Simulation summary

KSO2Br [Pmmn], (100) surface; r2SCAN+rVV10; E_vac − E_VBM: 6.26 eV
ZnBeGe2N4 [Pc], (010) surface; r2SCAN; E_vac − E_VBM: 5.65 eV
(1 0 2)-oriented C4H4N2S2 surface [P21/c]; r2SCAN+rVV10; E_vac − E_VBM: 5.85 eV
CaAlO(BO3) [Ccc2], (010) surface; r2SCAN; E_vac − E_VBM: 6.52 eV
(1 0 -1)-oriented NaV3O8 surface [P21/m]; r2SCAN; E_vac − E_VBM: 6.21 eV
(1 0 0)-oriented AlOF surface [Pnma]; r2SCAN; E_vac − E_VBM: 7.90 eV
(1 3 1)-oriented Mg2NiO3 surface [C2/m]; r2SCAN+U+rVV10; E_vac − E_VBM: 4.95 eV
(1 1 0)-oriented LaC2IO6 surface [C2/c]; r2SCAN+rVV10; E_vac − E_VBM: 6.65 eV
(0 0 1)-oriented Ag5Hg4P8Cl5 surface [C2/m]; r2SCAN; E_vac − E_VBM: 6.27 eV
(1 0 0)-oriented NaSi surface [C2/c]; r2SCAN+rVV10; E_vac − E_VBM: 3.28 eV
(1 1 0)-oriented chalcopyrite CuGaSe2 surface; r2SCAN; E_vac − E_VBM: 5.28 eV
Ag2HgSiTe2Se2 [C2], (100) surface; r2SCAN+rVV10; E_vac − E_VBM: 4.99 eV
(1 0 0)-oriented ullmannite-type IrSbSe surface [P213]; r2SCAN; E_vac − E_VBM: 5.08 eV
(0001)-oriented corundum-type Mg4Nb2O9 surface; r2SCAN; E_vac − E_VBM: 5.71 eV
(0 0 1)-oriented PtCr2O8 surface [C2/m], NM calculation; r2SCAN+rVV10; E_vac − E_VBM: 8.06 eV
(0 1 1)-oriented CaYCuSe3 surface [Cmcm]; r2SCAN; E_vac − E_VBM: 4.90 eV
(0001)-oriented GaSiSe surface [R-3m]; r2SCAN+D4; E_vac − E_VBM: 5.71 eV
Tl2TeS3 [Pnma], (010) surface; r2SCAN; E_vac − E_VBM: 4.96 eV
(1 0 0)-oriented cation-ordered rock-salt Li3NbO4 surface; r2SCAN; E_vac − E_VBM: 6.17 eV
α-GeSe [Pnma], (100) surface; r2SCAN+rVV10; E_vac − E_VBM: 4.99 eV [experimental value: ionisation energy = 5.12 eV (orthorhombic layered, (100) face, UPS)]
(10-12)-oriented Ge3Te2Se surface [P-3m1]; r2SCAN+rVV10; E_vac − E_VBM: 4.39 eV
(0 0 1)-oriented Cu2MgSiS4 surface [I-42m]; r2SCAN+rVV10; E_vac − E_VBM: 5.13 eV
(1 1 2)-oriented Ca3MoO6 surface [P21/c]; r2SCAN; E_vac − E_VBM: 5.68 eV
RbGd2CuTe4 [Cmcm], (130) surface; r2SCAN+rVV10; E_vac − E_VBM: 4.51 eV